DFT results

Q: What does DFT (PBEsol) give for Sr3HfTi2O9 (space group P4/mmm) (-1.6% biaxial strain in the (110) plane)?
A: The atomic volume is 12.2 Å³/atom.

Q: What does PET-OMat-S (machine-learned potential) give for a sheet of In2SeS?
A: The lowest zone-center optical phonon frequency (negative if imaginary) is 33.33 cm-1.

Task: estimate the PBE+D3 result for tetragonal lithium tetrabromoaluminate (space group P4̄m2) (remark: doubtful: the cell is unstable against strain in DFT).
Answer: elastic modulus C11 -15.95 GPa, elastic modulus C12 105.5 GPa, elastic modulus C13 23.57 GPa, elastic modulus C33 31.16 GPa and elastic modulus C44 -42.62 GPa

Q: What does HSE06@PBE give for rhombohedral Li₂NbBiO₆ (space group R3̄) ((112̄0) in-plane biaxial strain of -3%)?
A: The calculated bandgap is 3.20 eV.

Task: estimate the GLLB-SC result for GaAl5P6 (space group Cm) (+3% biaxial strain in the (100) plane).
Answer: hole effective mass (harmonic mean over directions) 0.375 m0

Q: What does PBE0@PBE give for rhombohedral ordered In₀.₅Ga₀.₅Se (space group R3m) (ε = +4.5% along [11̄00], all other strain components zero) (remark: doubtful: a single step from semilocal orbitals may not be sound here)?
A: The calculated direct band gap is 1.024 eV.

Experimentally, GaAlO3 (alloy, R-3c) has a band gap of 6.45 eV (film, XPS energy-loss onset).
Q: What does DFT (r2SCAN) give for rhombohedral GaAlO₃ (space group R32) (-3.6% equibiaxial strain in (101̄0), other strain components zero)?
A: The calculated bandgap is 5.72 eV.

Task: estimate the RPBE result for rhombohedral Zr₂CN (space group R3̄m) ((0001) in-plane biaxial strain of +0.5%).
Answer: atomic volume 12.9 Å³/atom

Q: What does SevenNet-0 (machine-learned potential) give for NaZnHF2 (space group Pmmm)?
A: The formation energy from the elements is -1.57 eV atom⁻¹.

Q: What does MACE-MPA-0 (machine-learned potential) give for ScCuOS (space group Pmm2) (remark: without LO-TO splitting)?
A: The highest Γ-point phonon frequency is 412 cm-1.

Task: estimate the PET-OMat-S+D3(BJ) (machine-learned potential) result for rhombohedral ordered AlSe₀.₅S₀.₅ (space group R3m).
Answer: Voigt–Reuss–Hill shear modulus 18.98 GPa, Young's modulus (Voigt–Reuss–Hill average) 47.39 GPa, elastic modulus C11 99.74 GPa, elastic modulus C12 29.50 GPa, elastic modulus C13 10.93 GPa and elastic modulus C33 31.36 GPa

Task: estimate the SevenNet-l3i5 (machine-learned potential) result for orthorhombic HfZr₂NbO₈ (space group Pmm2).
Answer: lowest zone-center optical phonon frequency (negative if imaginary) -48.79 cm-1